C6H8FNO2 (P212121): calculated and measured properties

Volume: calculated: r2SCAN+rVV10 7.79 Å³/atom | measured: 8.22 Å³/atom (150 K, diffraction); 8.30 Å³/atom (150 K, diffraction); 8.28 Å³/atom (150 K, diffraction)